DFT results

Calculations on Pb₂Ca (P6₃/mmc) (-2% isotropic strain within the (0001) plane) with DFT (PBEsol) yield a calculated band-gap energy of 0.00 eV.

Calculations on Ta₂LiNaO₆ (Pmm2) with HSE06@PBE yield a calculated band-gap energy of 4.07 eV.

Calculations on AgW (Pmma) with PBE+rVV10L yield a calculated band-gap energy of 0.00 eV.

With DFT (PBEsol), we obtain for Al₂GaInO₆ (Cm) (+3% isotropic strain within the (100) plane) a calculated band-gap energy of 2.54 eV.

Calculations on Zn₃S₂Se (Cc) (ε_[100] = -0.8%, uniaxial) with HSE06@PBE yield a calculated band-gap energy of 3.21 eV.

Calculations on YTaO₄ (yttrium orthotantalate) (Pmn2₁) with hybrid DFT (HSE06) yield a calculated band-gap energy of 5.95 eV. When YTaO4 (phase not stated) is measured, the optical gap is 5.2 eV (luminescence excitation spectrum).

With HSE06@PBE, we obtain for GeSiO4 (P63mc) a calculated band-gap energy of 6.30 eV.

With DFT (PBE), we obtain for SbBN₂ (R3) a calculated band-gap energy of 2.39 eV.

Calculations on Ga3AlN4 (R-3m) (-0.75% biaxial strain in the (0001) plane) with rVV10 yield a calculated band-gap energy of 1.03 eV. Experimentally, Ga3AlN4 (alloy, P63mc) has a band gap of 3.95 eV (film, 106 nm, 300 K, spectroscopic ellipsometry).

Calculations on Sn₂Si₃Ge₅ (Imm2) (ε_[010] = -1.5%, uniaxial) with vdW-DF-cx yield a calculated band-gap energy of 0.15 eV.

Calculations on SnSiC2 (P-4m2) with PBE+D3 (remark: doubtful) yield a calculated band-gap energy of 1.15 eV.

With r2SCANh, we obtain for Hg₃MgS₄ (Pm) a calculated band-gap energy of 1.17 eV.

Calculations on MoN (P-62m) with DFT-LDA yield a calculated band-gap energy of 0.00 eV. Measurements on MoN (P63mc) find a band gap of 0 eV (a metal, no gap).

Calculations on Cu₅Pt (Cmmm) (ε_[001] = -1%, uniaxial) with DFT (r2SCAN) yield a calculated band-gap energy of 0.00 eV.

With DFT (PBEsol), we obtain for FeBiBr (Pmn21) a calculated band-gap energy of 0.00 eV.

Calculations on Ga2Al3Sb2As3 (Cm) with HSE06@PBE yield a calculated band-gap energy of 1.08 eV.